Calculated properties

compound	symmetry	case	theory	remark	result	lab value
Nb$_{4}$AuSiC$_{2}$	P$\bar{6}$m2, No. 187	(11$\bar{2}$0) surface plane, 6.3-Å-thick slab	HSE06 hybrid DFT	-	calculated electronic band gap 0.00 eV	-
Cu$_{3}$NiTe$_{2}$Se$_{2}$	Cmm2, No. 35	-	r2SCAN meta-GGA	-	mean separation ⟨d⟩ between selenium and its 4 closest neighbors 2.357 Å	-
intermetallic Ca$_{3}$InGa	-	(001) slab, ~8 Å thick ({110} of the parent tetragonal lattice)	r2SCAN meta-GGA	-	E$_{vac}$ − E$_{F}$ 3.20 eV	-
ordered Sc$_{0.625}$Al$_{0.375}$N	R$\bar{3}$m, No. 166	As$_{\mathrm{N}}$ center (site 3 of 4), doped with 12.5% arsenic	r2SCAN meta-GGA	-	lattice constant a 3.107 Å; lattice constant c 63.45 Å; mean dopant–neighbour distance over the 6 closest atoms 2.689 Å; ΔV/V (per-atom volumes) 8.309 %	-
PtTeSe$_{4}$	C2/m, No. 12	Sb$_{\mathrm{Se}}$ center (2-fold site), 1 out of 24	PET-OMat-S (machine-learned potential)	doubtful: it includes the strain energy of another functional's geometry	ΔE$_{sub}$ -0.15 eV	-
intermetallic VSn$_{2}$	P6$_{2}$22, No. 180	-	HSE12	-	near-Fermi-level density of states (DOS, window half-width ≈ 0.2 eV) 0.310 states/eV per atom; spin polarisation near the Fermi level -31.71 %; largest atomic spin magnetic moment 2.009 Bohr magnetons	-
hafnium gold nitride Hf2AuN	P63/mmc	Sb atom occupying an Au lattice site (SbAu), 1/8 substitution	HSE06 hybrid DFT	doubtful: it includes the strain energy of another functional's geometry	ΔE$_{sub}$ -0.13 eV	-
intermetallic Ti$_{5}$Pd$_{3}$	P4/mmm, No. 123	-	SevenNet-0 (machine-learned potential)	doubtful: it relaxed to a cell whose proportions differ from the given one's by over 8%; without LO-TO splitting	top zone-centre optical mode 248 cm-1	-
strontium zinc oxide (SrZnO$_{2}$)	Cmcm, No. 63	-	WC	-	mean atomic volume 13.7 Å³/atom	SrZnO2 (Pnma): volume = 13.90 Å³/atom (diffraction)
platinum gallium silicide (Pt$_{2}$GaSi)	P2$_{1}$/m, No. 11	-	DFT (PBEsol)	without LO-TO splitting	top zone-centre optical mode 401 cm-1	-
cadmium zinc telluride (Cd$_{2}$ZnTe$_{3}$)	P1, No. 1	Se$_{\mathrm{Te}}$ center (site 6 of 6), 1 out of 12	DFT (PBEsol)	-	ΔE$_{sub}$ -0.36 eV	-
intermetallic BaRh$_{2}$Zn	R3m, No. 160	neutral H$_{\mathrm{i}}$ center, 32-atom supercell, referenced to the pure elements	PET-OMat-S (machine-learned potential)	-	E$_{f}$ -0.46 eV	-
intermetallic Sc$_{2}$Cu$_{2}$In	P4/mbm, No. 127	(100) surface plane, 14.3-Å-thick slab	HSE06 hybrid DFT	-	E$_{vac}$ − E$_{F}$ 3.38 eV	-
lanthanum aluminum silicide (La$_{2}$AlSi)	P2$_{1}$/m, No. 11	(110) surface plane, 10.0-Å-thick slab	r2SCAN+SOC	-	near-Fermi-level density of states (DOS, window half-width ≈ 0.2 eV) 0.602 states/eV per atom	-
Li$_{2}$MoOF$_{5}$	Cm, No. 8	neutral V$_{\mathrm{F}}$ center (site 2 of 3), supercell size: 27 atoms	r2SCAN+rVV10	-	total magnetic moment per cell 4 Bohr magnetons	-
calcium fluoride (CaF$_{2}$)	P$\bar{6}$2m, No. 189	neutral V$_{\mathrm{F}}$ center (11-fold site), supercell size: 54 atoms	r2SCAN meta-GGA	-	total magnetic moment per cell 1 Bohr magnetons; largest atomic spin magnetic moment 0.032 Bohr magnetons	-